Relaxed structures from a DFT study of Cu on Sn's site in SnO2 (P42/mnm)

They can include metastable forms and reference structures, such as a clean host or a free molecule. Learned potentials proposed many of the starting structures, and made any amorphous part.

A periodic cell (CuO96Sn47, atomic moments summing to 1 μB), relaxed in r2SCAN:
144
Lattice="-9.5187 -9.5187 0 9.5187 -9.5187 0 0 -9.5187 9.6027" pbc="T T T"
O 1.406 -17.629 0.001
O -1.471 -15.708 0.004
Sn 0 -14.276 0.001
O -3.302 -12.82 0
O -1.453 -10.972 0
Sn 0 -9.518 0
Sn 4.757 -9.519 0.001
O -3.301 -8.064 0.002
O 1.453 -8.065 0
O 6.188 -8.048 0.005
O -6.235 -6.235 0
O -1.454 -6.217 0.002
O 3.302 -6.217 0
Sn -4.76 -4.759 0
Sn 4.759 -4.759 0
O -3.284 -3.283 0
Cu 0 0 0
O -8.649 -10.392 1.481
O -0.926 -18.118 1.554
Sn -2.371 -16.666 1.596
Sn 2.348 -16.688 1.591
O -3.834 -15.203 1.604
O 0.92 -15.203 1.601
O 3.838 -13.357 1.597
O -5.693 -13.344 1.599
O -0.921 -13.346 1.603
Sn -7.157 -11.879 1.57
Sn -2.378 -11.894 1.603
Sn 2.379 -11.898 1.6
Sn 7.169 -11.866 1.59
O -3.83 -10.438 1.604
O 0.925 -10.443 1.606
O 5.685 -10.438 1.601
O -5.682 -8.594 1.597
O -0.921 -8.598 1.61
O 3.827 -8.598 1.603
Sn -2.374 -7.145 1.605
Sn 2.376 -7.141 1.603
O -3.831 -5.686 1.594
O 0.92 -5.688 1.604
O -0.926 -3.837 1.597
Sn -0.022 -19.016 3.149
O -1.445 -20.494 3.205
O -3.304 -17.584 3.2
O 1.456 -17.591 3.205
O -6.217 -15.729 3.2
O -1.453 -15.734 3.2
O 3.303 -15.741 3.188
Sn -4.766 -14.271 3.196
Sn 0.001 -14.277 3.201
Sn 4.767 -14.285 3.202
O -8.095 -12.785 3.175
O -3.308 -12.82 3.2
O 1.459 -12.826 3.201
O 6.222 -12.821 3.187
O -1.455 -10.973 3.208
O 3.307 -10.978 3.201
O -6.251 -10.943 3.175
Sn -4.76 -9.512 3.198
Sn 0.004 -9.522 3.22
Sn 4.757 -9.52 3.201
O -3.297 -8.067 3.209
O 1.455 -8.063 3.208
O -1.452 -6.222 3.21
Sn -0.007 -4.758 3.198
Sn 2.365 -21.401 4.787
O 0.912 -19.95 4.767
O -5.682 -18.11 4.802
O -0.931 -18.107 4.783
O 3.847 -18.105 4.806
Sn -7.135 -16.652 4.804
Sn -2.384 -16.653 4.8
Sn 2.385 -16.654 4.798
O -8.586 -15.19 4.797
O -3.841 -15.196 4.801
O 0.928 -15.201 4.801
O 5.697 -15.215 4.808
O -0.928 -13.355 4.802
O 3.841 -13.36 4.801
O 8.586 -13.366 4.806
O -5.697 -13.341 4.795
Sn -2.384 -11.901 4.804
Sn 2.384 -11.903 4.803
Sn 7.135 -11.904 4.798
O -3.847 -10.451 4.797
O 0.931 -10.449 4.82
O 5.682 -10.446 4.8
O -0.912 -8.606 4.836
Sn -2.365 -7.155 4.816
Sn 0.007 -23.798 6.405
O 1.451 -22.334 6.393
O -1.455 -20.492 6.394
O 3.297 -20.489 6.394
Sn -4.757 -19.037 6.402
Sn -0.004 -19.034 6.383
Sn 4.761 -19.044 6.404
O -3.308 -17.578 6.402
O 1.454 -17.583 6.395
O 6.251 -17.613 6.427
O 8.095 -15.771 6.428
O -6.222 -15.735 6.415
O -1.46 -15.73 6.402
O 3.308 -15.736 6.402
Sn -4.767 -14.271 6.401
Sn -0.001 -14.28 6.402
Sn 4.766 -14.285 6.407
O -3.303 -12.815 6.415
O 1.453 -12.822 6.403
O 6.217 -12.827 6.403
O -1.456 -10.965 6.398
O 3.304 -10.972 6.403
O 1.445 -8.062 6.398
Sn 0.022 -9.54 6.454
O 0.926 -24.719 8.006
O -0.92 -22.868 7.999
O 3.831 -22.869 8.008
Sn -2.376 -21.415 8
Sn 2.374 -21.411 7.998
O -3.827 -19.958 8
O 0.921 -19.958 7.993
O 5.682 -19.962 8.006
O -5.685 -18.118 8.002
O -0.925 -18.113 7.996
O 3.83 -18.118 7.999
Sn -7.169 -16.69 8.012
Sn -2.379 -16.658 8.003
Sn 2.378 -16.662 8
Sn 7.157 -16.677 8.033
O -3.838 -15.199 8.006
O 0.921 -15.21 8
O 5.693 -15.212 8.003
O -0.921 -13.353 8.002
O 3.834 -13.353 7.999
Sn -2.348 -11.868 8.012
Sn 2.372 -11.89 8.007
O 0.926 -10.438 8.049
O 8.649 -18.165 8.122
O 1.454 -22.339 9.601
O -6.188 -20.508 9.598
O 3.301 -20.492 9.601
Sn -4.757 -19.037 9.601
Sn 0 -14.28 9.601
O 1.471 -12.848 9.598
O -1.406 -10.927 9.601

A periodic cell (CuO48Sn23, charge +1), relaxed in HSE06 with forces of up to 0.13 eV/Å left:
72
Lattice="9.5187 0 0 0 9.5187 0 0 0 9.6027" pbc="T T T"
O 8.646 0.878 1.484
O 0.88 8.652 1.483
O 3.833 0.922 1.59
Sn 2.36 2.36 1.603
Sn 7.145 2.386 1.571
O 0.923 3.834 1.589
O 5.684 3.846 1.582
O 3.846 5.683 1.582
O 8.607 5.695 1.59
Sn 2.385 7.145 1.568
Sn 7.168 7.169 1.603
O 5.695 8.606 1.589
Sn 0.004 0.005 3.176
Sn 4.765 0.005 3.187
O 6.263 1.436 3.173
O 1.451 1.454 3.198
O 3.302 3.301 3.186
O 8.094 3.265 3.174
Sn 0.006 4.764 3.187
Sn 4.764 4.764 3.189
O 6.227 6.227 3.186
O 1.438 6.263 3.172
O 3.265 8.092 3.173
O 8.075 8.076 3.198
O 3.862 0.941 4.792
O 8.606 0.92 4.795
Sn 2.393 2.393 4.794
Sn 7.151 2.378 4.793
O 5.692 3.837 4.793
O 0.942 3.862 4.793
O 3.837 5.691 4.792
O 8.588 5.666 4.792
Sn 7.137 7.136 4.793
Sn 2.378 7.151 4.795
O 0.921 8.606 4.791
O 5.666 8.587 4.793
Sn 0.005 0.004 6.409
Sn 4.764 0.006 6.398
O 6.262 1.437 6.413
O 1.454 1.45 6.388
O 3.303 3.302 6.4
O 8.093 3.265 6.412
Sn 0.005 4.764 6.398
Sn 4.765 4.764 6.396
O 6.227 6.227 6.4
O 1.435 6.262 6.412
O 3.267 8.094 6.412
O 8.077 8.074 6.387
O 3.834 0.922 7.996
Sn 2.361 2.36 7.981
Sn 7.145 2.385 8.015
O 0.922 3.833 7.996
O 5.684 3.846 8.004
O 3.846 5.683 8.003
O 8.607 5.694 7.996
Sn 2.385 7.144 8.013
Sn 7.169 7.168 7.982
O 5.697 8.608 7.996
O 8.65 0.875 8.104
O 0.879 8.647 8.102
Cu 0.005 0.005 9.595
Sn 4.764 0.005 9.594
O 1.388 1.39 9.593
O 6.209 1.473 9.594
O 3.263 3.262 9.594
O 8.058 3.318 9.594
Sn 0.005 4.764 9.594
Sn 4.764 4.764 9.594
O 1.472 6.209 9.593
O 6.266 6.266 9.594
O 3.319 8.057 9.592
O 8.141 8.138 9.594

A periodic cell (CuO48Sn23, net moment 1 μB), relaxed in HSE06 with forces of up to 0.20 eV/Å left:
72
Lattice="9.5187 0 0 0 9.5187 0 0 0 9.6027" pbc="T T T"
O 6.201 1.47 0.005
O 8.05 3.318 0.006
O 0.864 8.656 1.482
O 3.83 0.917 1.596
O 8.605 0.914 1.567
Sn 2.349 2.352 1.594
Sn 7.153 2.366 1.602
O 0.913 3.832 1.601
O 5.685 3.835 1.594
O 3.837 5.682 1.592
O 8.602 5.689 1.596
Sn 2.368 7.152 1.567
Sn 7.168 7.171 1.595
O 5.688 8.607 1.601
Sn 4.758 0.006 3.197
Sn 9.497 0.022 3.176
O 1.458 1.449 3.208
O 6.228 1.452 3.208
O 3.299 3.295 3.188
O 8.069 3.291 3.208
Sn 4.763 4.756 3.192
Sn 9.514 4.762 3.197
O 6.224 6.221 3.188
O 1.43 6.256 3.171
O 3.265 8.089 3.171
O 8.072 8.06 3.208
O 3.854 0.934 4.805
O 8.601 0.918 4.821
Sn 2.39 2.389 4.8
Sn 7.146 2.373 4.814
O 5.685 3.835 4.809
O 0.935 3.854 4.795
O 3.835 5.684 4.791
O 8.585 5.665 4.805
Sn 2.374 7.146 4.785
Sn 7.13 7.129 4.8
O 0.92 8.601 4.779
O 5.667 8.585 4.795
O 6.256 1.43 6.429
O 1.449 1.458 6.392
O 3.297 3.297 6.411
O 8.09 3.263 6.429
Sn 0.007 4.756 6.402
Sn 4.758 4.762 6.408
O 1.452 6.228 6.391
O 6.222 6.224 6.411
O 3.292 8.067 6.391
O 8.062 8.07 6.392
Sn 0.023 9.496 6.424
Sn 4.763 9.513 6.402
O 3.832 0.911 7.998
Sn 2.353 2.348 8.005
Sn 7.152 2.367 8.033
O 0.918 3.83 8.004
O 5.684 3.837 8.008
O 3.836 5.684 8.006
O 8.608 5.686 7.998
Sn 2.367 7.153 7.998
Sn 7.172 7.167 8.005
O 0.916 8.605 8.033
O 5.69 8.602 8.003
O 8.656 0.863 8.118
Cu 0.001 0 9.601
Sn 4.76 0 9.601
O 1.401 1.402 9.601
O 3.274 3.272 9.601
Sn 0.001 4.759 9.601
Sn 4.76 4.759 9.601
O 1.47 6.201 9.594
O 6.247 6.246 9.601
O 3.32 8.049 9.594
O 8.119 8.117 9.601

A periodic cell (CuO48Sn23, charge -1, net moment 2 μB), relaxed in HSE06:
72
Lattice="9.5187 0 0 0 9.5187 0 0 0 9.6027" pbc="T T T"
Cu 0.002 0.001 -0.001
O 3.835 0.914 1.601
O 8.611 0.905 1.565
Sn 2.348 2.347 1.582
Sn 7.168 2.351 1.589
O 0.916 3.836 1.601
O 5.691 3.83 1.598
O 3.829 5.689 1.597
O 8.604 5.682 1.601
Sn 2.352 7.168 1.589
Sn 7.173 7.171 1.582
O 0.909 8.614 1.563
O 5.686 8.605 1.601
Sn 0.002 -0.001 3.161
Sn 4.76 0 3.198
O 1.46 1.462 3.211
O 6.222 1.454 3.2
O 3.298 3.296 3.186
O 8.067 3.296 3.2
Sn 0.001 4.759 3.198
Sn 4.76 4.759 3.188
O 1.453 6.223 3.199
O 6.222 6.223 3.186
O 3.299 8.066 3.2
O 8.06 8.057 3.21
O 3.847 0.927 4.8
O 8.602 0.916 4.8
Sn 2.389 2.388 4.8
Sn 7.148 2.372 4.8
O 0.929 3.847 4.8
O 5.683 3.838 4.8
O 3.837 5.681 4.799
O 8.592 5.672 4.799
Sn 2.372 7.148 4.8
Sn 7.132 7.131 4.8
O 0.919 8.602 4.8
O 5.674 8.592 4.8
Sn 0 0 6.439
Sn 4.76 0 6.402
O 1.461 1.461 6.389
O 6.222 1.453 6.4
O 3.298 3.296 6.413
O 8.068 3.296 6.4
Sn 0.001 4.759 6.402
Sn 4.76 4.759 6.411
O 1.453 6.222 6.4
O 6.222 6.223 6.414
O 3.299 8.065 6.4
O 8.06 8.057 6.389
O 3.835 0.914 7.998
O 8.612 0.905 8.037
Sn 2.348 2.347 8.018
Sn 7.169 2.351 8.01
O 0.916 3.836 7.998
O 5.691 3.83 8.002
O 3.83 5.689 8.002
O 8.604 5.682 7.998
Sn 2.353 7.168 8.01
Sn 7.173 7.172 8.018
O 0.911 8.613 8.034
O 5.685 8.605 7.999
Sn 4.76 0 9.601
O 1.429 1.432 9.601
O 6.195 1.472 9.601
O 3.294 3.292 9.601
O 8.049 3.323 9.601
Sn 0.001 4.759 9.601
Sn 4.76 4.759 9.601
O 1.471 6.196 9.601
O 6.226 6.227 9.601
O 3.326 8.047 9.601
O 8.092 8.086 9.602

A periodic cell (CuO48Sn23, charge -2, net moment 1 μB), relaxed in HSE06 with forces of up to 0.18 eV/Å left:
72
Lattice="9.5187 0 0 0 9.5187 0 0 0 9.6027" pbc="T T T"
O 6.194 1.478 0.007
O 8.05 3.332 0.007
O 3.848 0.923 1.602
Sn 2.358 2.36 1.575
Sn 7.165 2.362 1.615
O 5.692 3.835 1.607
O 0.924 3.852 1.606
O 3.825 5.701 1.602
O 8.602 5.678 1.602
Sn 2.337 7.19 1.576
Sn 7.167 7.169 1.576
O 0.91 8.618 1.579
O 5.676 8.604 1.606
O 8.56 0.964 1.677
Sn 4.76 0.007 3.199
Sn 9.513 0.014 3.151
O 1.478 1.468 3.21
O 6.183 1.483 3.225
O 3.304 3.303 3.187
O 8.045 3.343 3.225
Sn 0.002 4.767 3.199
Sn 4.761 4.766 3.188
O 1.463 6.219 3.196
O 6.222 6.223 3.187
O 8.059 8.048 3.211
O 3.309 8.063 3.196
O 3.842 0.923 4.803
O 8.606 0.919 4.814
Sn 2.39 2.387 4.797
Sn 7.155 2.372 4.803
O 0.927 3.841 4.793
O 5.684 3.842 4.803
O 3.843 5.681 4.793
O 8.602 5.683 4.803
Sn 7.139 7.137 4.798
Sn 2.374 7.153 4.793
O 0.922 8.605 4.783
O 5.686 8.6 4.793
Sn 4.769 0 6.397
O 1.47 1.478 6.386
O 6.22 1.462 6.4
O 3.306 3.301 6.409
O 8.066 3.306 6.4
Sn 0.009 4.758 6.397
Sn 4.768 4.758 6.408
O 1.484 6.182 6.371
O 6.224 6.221 6.409
O 3.346 8.042 6.371
O 8.051 8.056 6.385
Sn 0.016 9.511 6.446
O 0.968 8.56 7.919
O 3.853 0.921 7.989
O 8.619 0.907 8.017
Sn 7.192 2.335 8.02
Sn 2.362 2.355 8.022
O 0.927 3.847 7.994
O 5.704 3.824 7.994
O 3.836 5.689 7.989
O 8.605 5.672 7.989
Sn 2.364 7.163 7.982
Sn 7.171 7.164 8.02
O 5.681 8.601 7.994
Cu 0.005 0.003 9.599
Sn 4.764 0.004 9.599
O 1.491 1.49 9.6
O 3.326 3.324 9.599
Sn 0.005 4.762 9.599
Sn 4.764 4.762 9.599
O 1.479 6.192 9.589
O 6.202 6.201 9.599
O 3.335 8.047 9.589
O 8.037 8.034 9.599

A periodic cell (CuO48Sn23, charge -3), relaxed in HSE06 with forces of up to 0.13 eV/Å left:
72
Lattice="9.5187 0 0 0 9.5187 0 0 0 9.6027" pbc="T T T"
Cu 0 0.001 -0.001
O 1.479 6.186 0.004
O 3.334 8.04 0.003
O 3.846 0.914 1.61
Sn 7.174 2.345 1.595
Sn 2.357 2.354 1.577
O 0.918 3.845 1.606
O 5.695 3.825 1.611
O 3.832 5.688 1.615
O 8.605 5.673 1.609
Sn 2.362 7.157 1.612
Sn 7.166 7.163 1.578
O 5.675 8.603 1.606
O 8.568 0.951 1.691
O 0.982 8.539 1.745
O 1.472 1.477 3.217
O 6.18 1.481 3.216
O 3.303 3.3 3.19
O 8.04 3.339 3.215
Sn 0.003 4.757 3.204
Sn 4.764 4.755 3.195
O 1.495 6.159 3.23
O 6.219 6.218 3.19
O 3.361 8.024 3.231
O 8.044 8.047 3.218
Sn 0.004 9.516 3.159
Sn 4.763 9.516 3.204
O 3.828 0.914 4.797
O 8.6 0.92 4.79
Sn 2.389 2.388 4.8
Sn 7.149 2.37 4.795
O 0.916 3.828 4.803
O 5.679 3.841 4.798
O 3.841 5.678 4.801
O 8.605 5.691 4.797
Sn 2.371 7.148 4.804
Sn 7.132 7.131 4.799
O 0.921 8.599 4.809
O 5.692 8.604 4.803
Sn 4.758 0.002 6.395
Sn 9.517 0.003 6.441
O 1.477 1.472 6.382
O 6.159 1.495 6.369
O 3.302 3.301 6.41
O 8.025 3.36 6.369
Sn 4.756 4.764 6.404
Sn 9.517 4.762 6.396
O 1.481 6.18 6.384
O 6.218 6.219 6.41
O 3.34 8.038 6.384
O 8.049 8.042 6.382
O 8.539 0.98 7.855
O 0.953 8.568 7.908
O 3.845 0.916 7.993
Sn 2.355 2.356 8.023
Sn 7.158 2.361 7.987
O 0.916 3.846 7.989
O 5.689 3.831 7.984
O 3.826 5.693 7.989
O 8.603 5.674 7.993
Sn 2.347 7.173 8.005
Sn 7.164 7.165 8.023
O 5.674 8.604 7.99
Sn 4.761 0 9.601
O 1.494 1.494 9.601
O 6.187 1.479 9.596
O 3.331 3.329 9.601
O 8.042 3.333 9.596
Sn 0.001 4.759 9.6
Sn 4.76 4.76 9.601
O 6.191 6.19 9.601
O 8.026 8.025 9.601

A periodic cell (CuO48Sn23, charge -3), relaxed in HSE06:
72
Lattice="9.5187 0 0 0 9.5187 0 0 0 9.6027" pbc="T T T"
O 1.474 6.191 0.005
O 3.329 8.046 0.005
O 3.835 0.912 1.606
O 8.592 0.927 1.636
Sn 2.339 2.336 1.576
Sn 7.179 2.34 1.59
O 0.916 3.832 1.6
O 5.697 3.823 1.594
O 3.831 5.689 1.6
O 8.607 5.684 1.606
Sn 2.359 7.161 1.612
Sn 7.184 7.18 1.576
O 5.688 8.604 1.6
O 0.965 8.555 1.701
O 1.463 1.469 3.219
O 6.193 1.471 3.204
O 3.3 3.298 3.18
O 8.049 3.327 3.204
Sn 0.004 4.756 3.2
Sn 4.764 4.756 3.187
O 1.489 6.168 3.224
O 6.222 6.22 3.18
O 3.352 8.03 3.224
O 8.051 8.056 3.219
Sn 0.006 9.514 3.162
Sn 4.763 9.516 3.2
O 3.83 0.917 4.797
O 8.598 0.922 4.792
Sn 2.391 2.39 4.8
Sn 7.148 2.372 4.793
O 0.918 3.829 4.802
O 5.68 3.84 4.796
O 3.841 5.678 4.803
O 8.603 5.689 4.797
Sn 2.373 7.146 4.806
Sn 7.13 7.129 4.8
O 0.923 8.597 4.808
O 5.691 8.602 4.802
Sn 4.757 0.003 6.399
Sn 9.515 0.005 6.437
O 1.47 1.463 6.381
O 6.169 1.488 6.376
O 3.299 3.299 6.419
O 8.032 3.35 6.376
Sn 4.757 4.763 6.413
Sn 9.517 4.762 6.399
O 1.472 6.192 6.396
O 6.221 6.221 6.419
O 3.328 8.048 6.396
O 8.057 8.049 6.381
O 8.555 0.964 7.899
O 3.833 0.914 8
Sn 2.337 2.338 8.024
Sn 7.162 2.358 7.988
O 0.913 3.834 7.994
O 5.69 3.83 7.999
O 3.823 5.696 8.006
O 8.605 5.687 8
Sn 2.341 7.178 8.009
Sn 7.181 7.183 8.024
O 0.928 8.592 7.963
O 5.686 8.607 7.994
Cu 0.001 0 9.601
Sn 4.76 0 9.601
O 1.437 1.437 9.601
O 6.191 1.473 9.595
O 3.301 3.3 9.601
O 8.047 3.328 9.595
Sn 0.001 4.759 9.601
Sn 4.76 4.759 9.601
O 6.219 6.219 9.601
O 8.083 8.082 9.601

A periodic cell (CuO48Sn23, charge +1, net moment 2 μB), relaxed in DD-RSH-CAM with forces of up to 0.13 eV/Å left:
72
Lattice="9.5187 0 0 0 9.5187 0 0 0 9.6027" pbc="T T T"
O 8.628 0.898 1.52
O 0.898 8.628 1.519
O 3.818 0.922 1.579
Sn 7.167 2.361 1.584
O 0.922 3.819 1.579
O 5.682 3.849 1.586
O 3.849 5.682 1.586
O 8.606 5.712 1.579
Sn 2.361 7.166 1.583
O 5.711 8.606 1.58
Sn 2.438 2.438 1.658
Sn 7.091 7.091 1.659
Sn 0.005 0.005 3.148
Sn 4.764 0.005 3.197
O 1.474 1.474 3.177
O 6.23 1.454 3.183
O 3.316 3.315 3.227
O 8.075 3.297 3.182
Sn 0.005 4.764 3.196
Sn 4.764 4.764 3.203
O 1.455 6.231 3.182
O 6.213 6.213 3.228
O 3.297 8.075 3.182
O 8.055 8.054 3.178
O 3.842 0.926 4.793
O 8.611 0.918 4.793
Sn 2.363 2.363 4.793
Sn 7.15 2.378 4.793
O 0.926 3.842 4.793
O 5.69 3.84 4.793
O 3.84 5.689 4.792
O 8.602 5.686 4.793
Sn 2.379 7.15 4.793
Sn 7.166 7.165 4.793
O 0.918 8.611 4.792
O 5.686 8.602 4.793
Sn 0.005 0.005 6.437
Sn 4.765 0.005 6.389
O 1.474 1.474 6.408
O 6.231 1.454 6.403
O 3.316 3.315 6.358
O 8.075 3.297 6.404
Sn 0.006 4.764 6.389
Sn 4.764 4.764 6.383
O 1.455 6.23 6.403
O 6.213 6.213 6.358
O 3.298 8.075 6.403
O 8.055 8.054 6.408
Sn 2.438 2.437 7.928
Sn 7.092 7.091 7.926
O 3.819 0.922 8.006
Sn 7.167 2.361 8.002
O 0.922 3.818 8.007
O 5.682 3.849 7.999
O 3.849 5.682 7.999
O 8.607 5.711 8.005
Sn 2.361 7.166 8.002
O 5.713 8.606 8.006
O 8.628 0.898 8.066
O 0.898 8.627 8.066
Sn 4.765 0.004 9.594
O 1.409 1.408 9.594
O 6.209 1.468 9.594
O 3.274 3.274 9.594
O 8.061 3.318 9.594
Sn 0.005 4.764 9.594
Sn 4.766 4.765 9.594
O 1.468 6.209 9.594
O 6.259 6.259 9.594
O 3.319 8.061 9.594
O 8.13 8.129 9.594
Cu 9.517 9.516 9.594

A periodic cell (CuO48Sn23, charge -1, net moment 2 μB), relaxed in DD-RSH-CAM with forces of up to 0.14 eV/Å left:
72
Lattice="9.5187 0 0 0 9.5187 0 0 0 9.6027" pbc="T T T"
Cu 0.002 0.001 -0.001
O 3.837 0.911 1.6
O 8.615 0.902 1.558
Sn 2.35 2.349 1.579
Sn 7.169 2.35 1.591
O 0.913 3.838 1.601
O 5.688 3.832 1.598
O 3.832 5.687 1.597
O 8.607 5.681 1.601
Sn 2.351 7.17 1.591
Sn 7.17 7.169 1.579
O 0.905 8.618 1.556
O 5.684 8.608 1.601
Sn 0.002 0 3.159
Sn 4.76 0 3.198
O 1.462 1.464 3.206
O 6.225 1.454 3.2
O 3.295 3.293 3.188
O 8.066 3.293 3.2
Sn 0.001 4.759 3.198
Sn 4.76 4.759 3.188
O 1.454 6.226 3.199
O 6.225 6.225 3.189
O 3.295 8.065 3.2
O 8.058 8.055 3.206
O 3.848 0.923 4.8
O 8.604 0.914 4.8
Sn 2.386 2.385 4.8
Sn 7.149 2.371 4.8
O 0.925 3.848 4.8
O 5.681 3.84 4.8
O 3.84 5.679 4.799
O 8.595 5.671 4.799
Sn 2.372 7.148 4.8
Sn 7.135 7.134 4.8
O 0.916 8.604 4.8
O 5.673 8.595 4.8
Sn 0.001 0 6.441
Sn 4.76 0 6.402
O 1.463 1.463 6.394
O 6.225 1.454 6.4
O 3.295 3.294 6.411
O 8.067 3.293 6.4
Sn 0.001 4.759 6.402
Sn 4.76 4.759 6.412
O 1.454 6.225 6.399
O 6.225 6.225 6.411
O 3.296 8.064 6.399
O 8.058 8.055 6.394
O 3.837 0.911 7.999
O 8.616 0.902 8.044
Sn 2.35 2.349 8.02
Sn 7.17 2.35 8.009
O 0.913 3.838 7.999
O 5.689 3.832 8.002
O 3.832 5.687 8.002
O 8.607 5.681 7.999
Sn 2.351 7.169 8.009
Sn 7.171 7.17 8.021
O 0.907 8.617 8.041
O 5.684 8.608 8
Sn 4.76 0 9.601
O 1.43 1.432 9.601
O 6.202 1.47 9.601
O 3.293 3.291 9.601
O 8.051 3.315 9.601
Sn 0.001 4.759 9.601
Sn 4.76 4.759 9.601
O 1.469 6.203 9.601
O 6.227 6.228 9.601
O 3.319 8.049 9.601
O 8.09 8.086 9.602

A periodic cell (CuO48Sn23, charge -2, net moment 1 μB), relaxed in DD-RSH-CAM with forces of up to 0.18 eV/Å left:
72
Lattice="9.5187 0 0 0 9.5187 0 0 0 9.6027" pbc="T T T"
O 6.205 1.473 0.002
O 8.053 3.321 0.003
O 3.852 0.923 1.601
Sn 2.366 2.368 1.577
Sn 7.162 2.364 1.613
O 5.689 3.838 1.609
O 0.92 3.852 1.605
O 3.83 5.695 1.6
O 8.603 5.674 1.601
Sn 2.341 7.186 1.588
Sn 7.159 7.161 1.576
O 0.918 8.609 1.609
O 5.676 8.607 1.606
O 8.556 0.971 1.708
Sn -0.001 0.009 3.16
Sn 4.761 0.007 3.198
O 1.483 1.473 3.208
O 6.186 1.489 3.228
O 3.304 3.302 3.191
O 8.038 3.34 3.228
Sn 0 4.765 3.198
Sn 4.757 4.77 3.189
O 1.464 6.212 3.198
O 6.224 6.224 3.19
O 8.054 8.043 3.207
O 3.314 8.062 3.198
O 3.844 0.92 4.803
O 8.607 0.92 4.81
Sn 2.388 2.387 4.799
Sn 7.153 2.373 4.813
O 0.922 3.842 4.793
O 5.682 3.846 4.8
O 3.847 5.679 4.796
O 8.606 5.683 4.803
Sn 7.14 7.138 4.798
Sn 2.376 7.15 4.783
O 0.922 8.605 4.786
O 5.685 8.605 4.793
O 1.475 1.481 6.388
O 6.214 1.462 6.398
O 3.305 3.301 6.405
O 8.065 3.312 6.398
Sn 0.01 4.759 6.398
Sn 4.772 4.755 6.407
O 1.49 6.184 6.368
O 6.226 6.223 6.406
O 3.343 8.035 6.368
O 8.045 8.051 6.389
Sn 0.011 9.516 6.436
Sn 4.767 9.517 6.398
O 0.974 8.554 7.888
O 3.853 0.917 7.991
O 8.611 0.915 7.987
Sn 7.188 2.338 8.009
Sn 2.369 2.364 8.018
O 5.698 3.829 7.996
O 0.925 3.851 7.995
O 3.84 5.686 7.987
O 8.609 5.673 7.99
Sn 2.367 7.16 7.983
Sn 7.163 7.157 8.02
O 5.676 8.602 7.995
Cu 0.005 0.003 9.599
Sn 4.765 0.002 9.6
O 1.504 1.503 9.599
O 3.328 3.325 9.599
Sn 0.005 4.762 9.599
Sn 4.764 4.762 9.599
O 1.475 6.204 9.594
O 6.201 6.199 9.599
O 8.025 8.023 9.599
O 3.323 8.051 9.593

A periodic cell (CuO48Sn23, charge -3), relaxed in DD-RSH-CAM with forces of up to 0.12 eV/Å left:
72
Lattice="9.5187 0 0 0 9.5187 0 0 0 9.6027" pbc="T T T"
Cu 0 0.001 -0.001
O 1.482 6.191 -0.001
O 3.329 8.038 -0.001
O 3.854 0.918 1.609
Sn 2.368 2.366 1.578
Sn 7.165 2.355 1.608
O 5.689 3.83 1.613
O 0.921 3.853 1.608
O 3.832 5.687 1.613
O 8.601 5.666 1.609
Sn 2.361 7.159 1.612
Sn 7.153 7.152 1.578
O 5.666 8.6 1.608
O 8.54 0.98 1.758
O 0.99 8.53 1.778
Sn 0 0.001 3.159
O 1.483 1.486 3.212
O 6.161 1.496 3.227
O 3.303 3.302 3.195
O 8.024 3.358 3.227
Sn 0.002 4.758 3.201
Sn 4.762 4.758 3.194
O 1.503 6.154 3.232
O 6.217 6.217 3.195
O 3.366 8.017 3.232
O 8.034 8.036 3.212
Sn 4.761 9.518 3.201
O 3.828 0.908 4.798
O 8.604 0.915 4.797
Sn 2.382 2.381 4.8
Sn 7.153 2.367 4.797
O 0.909 3.827 4.802
O 5.674 3.846 4.799
O 3.847 5.673 4.8
O 8.612 5.691 4.798
Sn 7.139 7.138 4.8
Sn 2.368 7.152 4.802
O 0.917 8.603 4.802
O 5.693 8.611 4.802
Sn 4.759 0.001 6.398
O 1.486 1.483 6.388
O 6.155 1.502 6.367
O 3.303 3.302 6.404
O 8.018 3.365 6.367
Sn 0 4.76 6.398
Sn 4.759 4.761 6.406
O 1.497 6.16 6.373
O 6.218 6.217 6.405
O 3.36 8.023 6.373
O 8.037 8.033 6.388
Sn 0.002 9.517 6.441
O 8.531 0.988 7.821
O 0.981 8.539 7.842
O 3.854 0.919 7.992
Sn 2.367 2.367 8.021
Sn 7.159 2.36 7.988
O 5.688 3.832 7.986
O 0.92 3.853 7.991
O 3.831 5.688 7.987
O 8.6 5.665 7.992
Sn 2.356 7.164 7.991
Sn 7.153 7.152 8.022
O 5.667 8.6 7.991
Sn 4.76 0 9.601
O 1.542 1.542 9.601
O 6.191 1.48 9.6
O 3.345 3.344 9.601
O 8.039 3.328 9.6
Sn 0.001 4.76 9.601
Sn 4.76 4.759 9.601
O 6.175 6.175 9.601
O 7.978 7.977 9.601
